Calculated properties

GeSeSnTe (No. 160), uniaxially strained by +2% along [0001] | DFT-LDA | mean atomic volume 26.2 Å³/atom
Hf3OSi (No. 63) | SevenNet-0 (machine-learned potential) | mean atomic volume 16.0 Å³/atom
Ta3MoN2 (P3m1), +1.5% biaxial strain in the (0001) plane | GGA-PBEsol | mean atomic volume 13.1 Å³/atom
Cu5Ni4 (No. 139) | GGA-PBEsol | mean atomic volume 10.8 Å³/atom
Al3GaLa2Pd4 (No. 115), uniaxially strained by -1.2% along [001] | GGA-PBEsol | mean atomic volume 19.2 Å³/atom
GeSi3Sn6 (No. 160), (0001) plane strained biaxially by +3% | PET-OMAD-S (machine-learned potential) | mean atomic volume 29.8 Å³/atom
HgMnSSe (No. 156) | MACE-MPA-0 (machine-learned potential) (remark: not the ground state) | mean atomic volume 26.7 Å³/atom
As3Be4K (No. 123) | BEEF-vdW | mean atomic volume 17.8 Å³/atom
orthorhombic CMo2 | HSE | mean atomic volume 12.2 Å³/atom
Ge2HfNiPd2 (No. 115) | MACE-MPA-0 (machine-learned potential) | mean atomic volume 16.2 Å³/atom
N (No. 71) | r²SCAN+D3(BJ) | mean atomic volume 19.9 Å³/atom
CuSi2 (No. 225) | r²SCAN | mean atomic volume 14.7 Å³/atom
CoGa2O6 (Pnnm), spins alternating (001) planes | r²SCAN | mean atomic volume 10.2 Å³/atom
Co4FePtNi12 (P-1), +1% uniaxial strain along [100] | MACE-MPA-0 (machine-learned potential) | mean atomic volume 11.4 Å³/atom
Cr5NiS8 (No. 10) | PET-OMat-S (machine-learned potential) | mean atomic volume 16.3 Å³/atom
WMoO6 (P3m1), P3m1 order with 33% unlike pairs | HSE | mean atomic volume 14.0 Å³/atom
Al5PAs3Sb (C2), C2 order with 50% unlike pairs | PBEsol+D3(BJ) | mean atomic volume 22.9 Å³/atom
C12H6Se6 (C2/c), at 6 GPa | rVV10 | mean atomic volume 12.1 Å³/atom; vs measured: C12H6Se6 (C2/c) at ambient pressure: volume 16.01 Å³/atom (295 K, diffraction)
InGa2Al2P5 (C222) | r²SCAN | mean atomic volume 21.3 Å³/atom
GeMn3 (No. 221), uniaxially strained by -1.5% along [001] | WC | mean atomic volume 11.7 Å³/atom
Hf5Os4Co (P4/mmm), +3% biaxial strain in the (001) plane | GGA-PBEsol | mean atomic volume 17.1 Å³/atom
BaO4PtTl2 (No. 119) | MACE-MPA-0 (machine-learned potential) | mean atomic volume 19.0 Å³/atom
Sb2Sc2Se3Te3 (No. 160), (0001) plane strained biaxially by -1% | rev-vdW-DF2 | mean atomic volume 27.5 Å³/atom
BaGa2Ir (No. 194) | SevenNet-0 (machine-learned potential) | mean atomic volume 23.9 Å³/atom
stibnite S3Sb2, (100) plane strained biaxially by -1.5% | rev-vdW-DF2 | mean atomic volume 23.8 Å³/atom; vs measured: unstrained S3Sb2 (Pnma): volume 24.37 Å³/atom (diffraction)
GeSb2SeTe3 (No. 6) | rev-vdW-DF2 | mean atomic volume 29.9 Å³/atom
Mo2Ta3W6 (No. 12) | HSE | mean atomic volume 16.2 Å³/atom
Ag2Al2S2TeSe (P1), P1 order with 50% unlike pairs | PET-OMat-S (machine-learned potential) | mean atomic volume 24.7 Å³/atom
LaAuZn (Pnma) | r²SCAN | mean atomic volume 22.9 Å³/atom
GePdTi (No. 189), uniaxially strained by +0.8% along [0001] | SevenNet-l3i5 (machine-learned potential) | mean atomic volume 15.9 Å³/atom; vs measured: unstrained GePdTi (P-62m): volume 15.52 Å³/atom (293 K, diffraction)
In3Mg (No. 221) | r²SCAN | mean atomic volume 24.3 Å³/atom
Fe4RuTi5 (No. 123), uniaxially strained by +2.4% along [110] | BEEF-vdW | mean atomic volume 13.4 Å³/atom